Simulation summary

BaAl2SnS6 (space group C2/c) / r2SCAN+rVV10 / density-of-states mass of conduction electrons 0.39 m_e / electron effective density of states (Nc) at 300 K 6e+18 cm^-3 / energy of the next conduction band above the lowest one 0.89 eV / hole effective mass m_p* 3.1 m_e / m*_DOS,h 5.9 m_e / VB effective density of states at 300 K 3.6e+20 cm^-3
RhPtS₄ (space group C2/m, no. 12) / r2SCAN+rVV10 / interband contribution to ε_2 at 3 eV 17 / interband contribution to ε_2 at 5 eV 4.8
Nb₂ScC₂ (space group C2/c, no. 15) / DFT (r2SCAN) / G-modulus 104 GPa / elastic modulus 263 GPa / Poisson coefficient 0.27 / mass density 6.13 g/cm³ / bulk modulus (K) 187 GPa / universal elastic anisotropy index 0.67
Sr₂V₂O₇ (distrontium divanadate) (space group C2/m, no. 12) / hybrid DFT (HSE06) / calculated electronic band gap 4.90 eV [expt.: Sr2V2O7 (P-1): band gap = 2.97 eV (powder, UV-visible absorption edge)]
ordered Zr₁.₅Ti₀.₅Zn (space group Cmmm, no. 65) / DFT (r2SCAN) / magnetic moment per atom 0.00 Bohr magnetons per atom
Y₁₁Ce₄S₂₂ (space group C2/m, no. 12) / DFT (r2SCAN) / formation energy -2.43 eV per atom
C₂₀H₁₀F₄I₂N₄ (space group P-1, no. 2) / r2SCAN+rVV10 / electron occupation of the 2p subshell per carbon atom 2.6 / centroid of the occupied C 2p PDOS (E_VBM = 0) -5.10 eV / electron occupation of the 1s subshell per hydrogen atom 0.7 / centroid of the occupied H 1s PDOS (E_VBM = 0) -5.75 eV / electron occupation of the 2p subshell per nitrogen atom 3.6 / centroid of the occupied N 2p PDOS (E_VBM = 0) -3.50 eV
RhBa₅I₅ (space group C2/m, no. 12) / r2SCAN+rVV10 / product of resistivity and electron mean free path along the least favourable axis 487 ×10⁻¹⁶ Ω m²
RhNi₂Si₂ (space group C2/m, no. 12) / DFT (r2SCAN) / nickel 3d density of states at the Fermi energy per eV per nickel atom 0.35 / rhodium 4d density of states at the Fermi energy per eV per rhodium atom 0.61 / silicon 3p density of states at the Fermi energy per eV per silicon atom 0.21
Sc2Fe3Ru (space group R-3m) / r2SCAN+SOC / MAE density -1.86 MJ/m³ / magnetocrystalline anisotropy (MCA) -0.35 meV per magnetic atom / spin magnetization μ₀M 0.79 T
NiTeS₂ (space group R-3m, no. 166) / DFT (r2SCAN) / electron occupation of the 3p subshell per sulfur atom 4.6 / band center ε_3p − E_F of occupied S states -3.78 eV
Zn₃Zr₂ (space group Cmcm, no. 63) / DFT (r2SCAN) / average atomic basin volume of zirconium from Bader analysis 16.8 Å3 / average atomic basin volume of zinc from Bader analysis 18.4 Å3
α-Li₄ZnP₂O₈ / DFT (r2SCAN) / C11 123 GPa / C12 45.3 GPa / C13 31.3 GPa / C22 108 GPa / C23 40.7 GPa / C33 122 GPa
Pt2Au3Zn4 (space group C2/m) / DFT (r2SCAN) / unscreened Drude plasma energy 7.00 eV / minimum Drude plasma frequency over polarization directions 6.14 eV / LSPR quality factor −ε′/ε″ (λ = 633 nm) 0.92 / α_s (opaque sample) 29 % / light transmittance τ_v of a 10 nm layer 36 % / width of the hyperbolic region 0.00 eV
TaMnTe₄ (space group P-3m1, no. 164) / r2SCAN+rVV10 / avg. Im ε_inter for λ from 800 to 2500 nm 21
TiOF (titanium(III) oxyfluoride) (space group P2/m, no. 10) / hybrid DFT (HSE06) / maximum magnitude of the atomic-sphere moment μ(Ti) 0.62 μ_B